Calculated properties

ordered InP0.5As0.5 (P3m1), -1% [0001] uniaxial strain; DFT-PBEsol (remark: doubtful: the gap is so narrow that the bands may be crossed or inverted); calculated smallest direct gap 0.125 eV
Zn2HfGeO6 (R3); DFT-r2SCAN; calculated smallest direct gap 3.780 eV
In3Se2S (Cm); PBEsol+D3(BJ); calculated smallest direct gap 0.353 eV
4H-ZnSe (P63mc); HSE06@PBE; calculated smallest direct gap 2.410 eV [measured: ZnSe (cubic, F-43m): band gap = 2.6 eV]
α-magnesium sulfate, ε_biax = -1.5% in the (001) plane, all other strains zero; DFT-r2SCAN; calculated smallest direct gap 6.927 eV
2H-tungsten ditelluride, biaxially strained by -1.5% in the (0001) plane; PBE0@PBE; calculated smallest direct gap 2.350 eV
CuAlTi2O6 (R3), biaxially strained by -0.75% in the (0001) plane; DFT-HSE06; calculated smallest direct gap 2.240 eV
ordered SnS1.5Te0.5 (C2), external pressure of 1.5 GPa; GW (G₀W₀@PBE); calculated smallest direct gap 2.030 eV
Sc5Al3N8 (R-3m), -4.5% uniaxial strain along [1-100]; DFT-PBEsol; calculated smallest direct gap 1.171 eV
YTlBr4 (Cmmm), +1.5% [001] uniaxial strain; WC; calculated smallest direct gap 2.834 eV
ordered Mg0.5Zn0.5Se (R3m), external pressure of 0.5 GPa; PBE0@PBE; calculated smallest direct gap 3.413 eV
SnSiO4 (P-3m1); HSE06@PBE; calculated smallest direct gap 3.718 eV
B2NAs (P-4m2); DFT-HSE06; calculated smallest direct gap 0.930 eV
ordered PbZr0.5Ti0.5O3 (Pmm2); DFT-PBE; calculated smallest direct gap 2.446 eV
Sc2AlN3 (P-3m1), +1% [1-100] uniaxial strain; DFT-HSE06; calculated smallest direct gap 3.084 eV
diamond-cubic germanium, external pressure of 1.5 GPa; PBEsol+SOC; calculated smallest direct gap 0.272 eV
KCoO2 (I-4), -0.75% biaxial strain in the (001) plane; PBEsol+U; calculated smallest direct gap 1.156 eV
tausonite (STO); DFT-HSE06; calculated smallest direct gap 3.723 eV [measured: smallest direct gap = 3.77 eV (cubic perovskite, single crystal, 300 K, spectroscopic ellipsometry)]
ordered Si0.5Ge2.5N4 (Pm), biaxially strained by -0.8% in the (001) plane; HSE06@PBE; calculated smallest direct gap 4.121 eV
GeSiN2O (P21), +2.4% biaxial strain in the (001) plane; DFT-PBE; calculated smallest direct gap 3.172 eV
h-tungsten(VI) oxide (P6/mmm), +1% [11-20] uniaxial strain; HSE06@PBE; calculated smallest direct gap 2.864 eV [measured: unstrained WO3 (P21/c): smallest direct gap = 3.5 eV (direct optical gap, photoelectrochemical)]
ilmenite-type zinc metatitanate; WC; calculated smallest direct gap 3.074 eV [measured: band gap = 3.1 eV]
cubic BTO, ε_biax = +2.4% in the (111) plane, all other strains zero; GW (G₀W₀@PBEsol); calculated smallest direct gap 2.955 eV [measured: unstrained BaTiO3 (Pm-3m): band gap = 3.41 eV (thermal gap from high-temperature equilibrium conductivity (above 600 C), conductivity minimum vs PO2)]
ordered AlP0.5As0.5 (P3m1); GW (G₀W₀@LDA); calculated smallest direct gap 2.536 eV